Calculated properties

According to r2SCAN, tetragonal ordered ZnSe0.5S0.5 (#115) has a crystal density of 4.76 g/cm³, an energy above the convex hull of competing phases of 10 meV atom⁻¹ and a cohesive energy of 3.01 eV atom⁻¹.
According to HSE06, monoclinic Bi2Se3O10 (#15) has an average volume per atom of 15.6 Å^3/atom. As measured, Bi2Se3O10 (C2/c) has a volume of 14.59 Å³/atom (173 K, diffraction).
At the r2SCAN level, a trigonal Ga3Co2(0001) slab (#164) shows a specific surface energy of 1.61 J/m².
At the r2SCAN level, a tetragonal mercury(II) molybdate(123) slab (#88) shows an ionization potential of 7.75 eV.
At the r2SCAN+U level, double perovskite MoNiBa2O6 shows a shear modulus G of 77 GPa and a modulus of elasticity of 195 GPa.
At the the RPA on formation and cohesion (on r2SCAN's orbitals) level, tetragonal SiAs4Se8 (#81) shows a ΔEf^RPA of -0.20 eV atom⁻¹ and a RPA cohesive energy of 2.87 eV atom⁻¹.
According to r2SCAN, the (010) surface of In3AlN4 (Cm) has an ionization potential of 5.50 eV.
At the r2SCAN+rVV10 level, cubic zinc sulphide shows a ΔHf of -0.98 eV atom⁻¹. Experimentally, it has a formation enthalpy of -205.98 kJ/mol (sphalerite, 298.15 K).
According to r2SCAN+U, triclinic Mo2ZnCuO8 (#1) (remark: not an altermagnet) has a maximum spin polarization of the current over all directions of 0.00 %, a max. AM spin splitting of 0.00 eV and an average altermagnetic (AM) splitting of opposite-spin bands of 0.000 eV.
At the r2SCAN level, orthorhombic CuLa (#62) shows a crystal density of 6.83 g/cm³, an energy above the convex hull of competing phases of -9 meV atom⁻¹, a cohesive energy of 4.08 eV atom⁻¹ and a N(EF) of 0.55 per eV per atom.
According to r2SCAN, rhombohedral La4SrH10 (#166) has a K0 of 57 GPa.
At the r2SCAN+U level, triclinic Mo2V4O13 (#1) shows a crystal density of 4.25 g/cm³ and an energy above the convex hull of competing phases of 101 meV atom⁻¹.
At the r2SCAN level, monoclinic Cr5AgS8 (#8) shows a K0 of 51 GPa.
At the r2SCAN level, cubic antiperovskite Mg3SbN shows a crystal density of 4.23 g/cm³ and a cohesive energy of 3.25 eV atom⁻¹.
At the r2SCAN level, a cubic GaNi6La12(100) slab (#204) (spin polarisation off) shows a WF of 3.03 eV.
At the r2SCAN+rVV10 level, the (-111) surface of Ag2I3Br (P-1) (remark: may be polar) shows a specific surface energy of 0.29 J/m².